First-principles data

Y3AgGa12 (space group P4/mmm) by DFT (r2SCAN) -> unscreened free-carrier plasma energy ħω_p 5.23 eV, lowest principal unscreened plasma frequency 3.84 eV, energy of the lowest plasmon mode 14.03 eV, plasmonic quality factor −ε1/ε2 at 633 nm 0.51, opaque-surface solar absorptance α_sol 26 %, luminous transmittance T_lum for a 10 nm thin film 12 %
Br2C6F4 (space group P2_1/c) by r2SCAN+rVV10 -> volume per atom 15 A^3/atom; vs experiment: volume = 15.88 Å³/atom (120 K, diffraction)
MoO12P3TiZn (space group R3c) by hybrid DFT (HSE06) -> computed VBM–CBM gap 1.5 eV
MnTaTe5 (space group Cmcm) by hybrid DFT (HSE06) -> computed VBM–CBM gap 0.0 eV
AlSr5Zn2 (space group I4/mcm) by DFT (r2SCAN) -> shear modulus G 13.7 GPa, modulus of elasticity 34.5 GPa, transverse contraction ratio 0.26, mass density 3.40 g/cc, hydrostatic bulk modulus 23.7 GPa, elastic anisotropy index Aᵁ 0.37
K3YPu2S6 (space group C2/m) by r2SCAN+rVV10 -> electron effective mass mn* (density of states) 17 m0, 300 K effective density of conduction-band states NC 1.8e+21 cm⁻³, E(next same-spin CB) − E(lowest CB) 0.00 eV, hole DOS effective mass 21 m0, valence band effective density of states Nv at room temperature 2.4e+21 cm⁻³, valence-band separation Ev1 − Ev2 within the VBM spin channel 0.00 eV
I4Rb2Te (space group I4/mmm) by r2SCAN+rVV10 shifted to the HSE06 gap -> no(589 nm) 2.62, c-axis refractive index at 589 nm 1.79
As3Ba2Mg2 (space group C2/m) by r2SCAN+rVV10 -> 46 component of the elastic stiffness tensor in Voigt notation -1.7 GPa